Simulation summary

At the HSE06 level, CsTaS3 (P63/mmc) shows an energy of formation of -1.24 eV per atom.
At the PBE+D3 level, O4N3H9S2 (#1) shows a volume of 10.3 Å³ per atom.
At the HSE06 level, β-vanadium pentoxide shows a band gap by HSE06 of 2.90 eV. In the lab, V2O5 (orthorhombic layered (Pmmn)) shows an optical gap of 2.38 eV (optical reflectance).
According to r2SCAN+rVV10, NaZn4As3 (#123) has a net moment of 0.00 μB per atom.
According to PBE, Mn4O3(OH)3Br2 (R3m) has a density of 4.05 g/cm³, an energy above competing phases of 74 meV/atom and a cohesive energy of 4.15 eV/atom.
According to HSE06, CsYTe2 (#166) has a computed least direct gap of 2.75 eV.
At the optB86b-vdW level, Sn3Br2Cl4 (#38) shows a net moment of 0.00 μB per atom.
According to r²SCAN, FeSnS3 (#9) has a largest atomic moment of 3.37 μB, a magnetisation of 0.00 T and a lead of parallel spins over the best other order of -123 meV per magnetic atom.
At the PBEsol level, ThMnSi (#62) shows a magnetisation μ0M in PBEsol of 0.00 T.
According to r²SCAN, potassium hexafluorobismuthate (#225) has a net moment of 0.00 μB per atom.
At the r²SCAN level, CuFeGaO4 (#15) shows a volume of 10.4 Å³ per atom.
According to r2SCAN+rVV10, YAgCd2Te4 (#156) has a volume of 33.0 Å³ per atom.
At the r²SCAN level, Ca2AgBi (#225) shows an energy of formation of -0.68 eV per atom.
At the r2SCANh level, rosiaite (lead metaantimonate) shows a computed band gap of 3.40 eV. Measurements on it find an optical gap of 3.54 eV (taking the edge as indirect, at an unstated temperature, by diffuse reflectance, on a powder).
At the r2SCANh level, defect chalcopyrite zinc gallium selenide shows a computed band gap of 2.62 eV. In experiments on it, the band gap is 2.2 eV (defect chalcopyrite, 298 K, approximate).
At the r²SCAN level, Cu3Mn3O8 (#12) shows an energy of formation of -1.52 eV per atom.